DFT results

## Hf3N (R-3c, rhombohedral)
BLYP results
density of electronic states g(E) within roughly 0.2 eV on either side of the Fermi level: 0.751 states/eV per atom

## TaRuRhGa (F-43m, cubic)
HISS results
density of electronic states g(E) within roughly 0.2 eV on either side of the Fermi level: 0.749 states/eV per atom
average Fermi velocity: 2.945 10⁵ m/s
C11: -34.96 GPa
C12: 417.9 GPa
C44: 121.3 GPa

## TaTiGe2Si2 (C2/m, monoclinic)
r2SCAN results
density of electronic states g(E) within roughly 0.2 eV on either side of the Fermi level: 0.449 states/eV per atom
ħω_p (directional average): 5.268 eV
orientation-averaged ρλ product: 11.60 10⁻¹⁶ Ω m²

## IrAl5 (Pmmm, orthorhombic), +2.4% biaxial strain in the (010) plane, other dimensions held
MS2 results
density of electronic states g(E) within roughly 0.2 eV on either side of the Fermi level: 0.365 states/eV per atom

## BaSrCuAs2 (Cmc21, orthorhombic), +1.5% shear strain between [001] and [010]
r2SCAN results
remark: doubtful: it relaxed to a cell whose proportions differ from the given one's by over 8%
density of electronic states g(E) within roughly 0.2 eV on either side of the Fermi level: 0.593 states/eV per atom
energy relative to the unstrained structure: 0.381 meV per atom
shearing stress: 0.278 GPa

## CaRuPb2O6 (R-3, rhombohedral)
PBEsol results
density of electronic states g(E) within roughly 0.2 eV on either side of the Fermi level: 0.382 states/eV per atom
spin polarization ratio near the Fermi energy: 23.20 %
Hill shear modulus: 41.51 GPa
isotropic Young's modulus in the Voigt–Reuss–Hill (VRH) scheme: 110.0 GPa
C11: 171.2 GPa
C12: 88.66 GPa

## ScPdCuGe2 (I-4m2)
LDA results
density of electronic states g(E) within roughly 0.2 eV on either side of the Fermi level: 0.356 states/eV per atom

## V2MoFe (Fm-3m)
r2SCAN results
density of electronic states g(E) within roughly 0.2 eV on either side of the Fermi level: 0.381 states/eV per atom

## CaF2-type nickel disilicide
optB86b-vdW results
density of electronic states g(E) within roughly 0.2 eV on either side of the Fermi level: 0.301 states/eV per atom
average Fermi velocity: 6.887 10⁵ m/s
ħω_p (directional average): 5.651 eV
orientation-averaged ρλ product: 12.53 10⁻¹⁶ Ω m²
experiment: plasma energy = 4.6 eV

## VRu3 (P63/mmc, hexagonal)
LDA results
density of electronic states g(E) within roughly 0.2 eV on either side of the Fermi level: 1.335 states/eV per atom

## Pt2Pd3 (I4/mmm, tetragonal)
rev-vdW-DF2 results
density of electronic states g(E) within roughly 0.2 eV on either side of the Fermi level: 1.921 states/eV per atom

## TiFe2Al (Fm-3m, cubic)
WC results
density of electronic states g(E) within roughly 0.2 eV on either side of the Fermi level: 0.898 states/eV per atom
average Fermi velocity: 2.121 10⁵ m/s
spin polarization ratio near the Fermi energy: -74.70 %
highest spin moment of any atom: 0.569 μB

## MoTiSe2Te2 (P2/m, monoclinic), on the lattice of HfTiSe2Te2
r2SCAN+rVV10 results
density of electronic states g(E) within roughly 0.2 eV on either side of the Fermi level: 0.356 states/eV per atom
spin polarization ratio near the Fermi energy: 67.22 %
highest spin moment of any atom: 1.970 μB

## AuMg4 (I4/mmm, tetragonal)
HISS results
density of electronic states g(E) within roughly 0.2 eV on either side of the Fermi level: 0.296 states/eV per atom

## ordered Zr2Ge0.5Si0.5 (I422, tetragonal), -4.5% biaxial strain in the (100) plane
AM05 results
density of electronic states g(E) within roughly 0.2 eV on either side of the Fermi level: 0.468 states/eV per atom
energy relative to the unstrained structure: 72.02 meV per atom
mean in-plane stress σ_∥ (positive = tensile): -14.07 GPa

## Zr2MoAu (Fm-3m, cubic), on the lattice of Ti2MoAu
r2SCAN results
density of electronic states g(E) within roughly 0.2 eV on either side of the Fermi level: 0.646 states/eV per atom
average Fermi velocity: 4.862 10⁵ m/s
ħω_p (directional average): 5.798 eV
orientation-averaged ρλ product: 8.403 10⁻¹⁶ Ω m²